rock-salt cadmium sulfide [Fm-3m] by r2SCAN+SOC -> theoretical band-gap energy 0.73 eV; vs experiment: CdS (P63mc): band gap 2.42 eV
GdNiGe [P63/mmc] by PET-OMat-S (machine-learned potential) (remark: doubtful: it relaxed to a cell whose proportions differ from the given one's by over 8%) -> average volume per atom 19.1 A^3/atom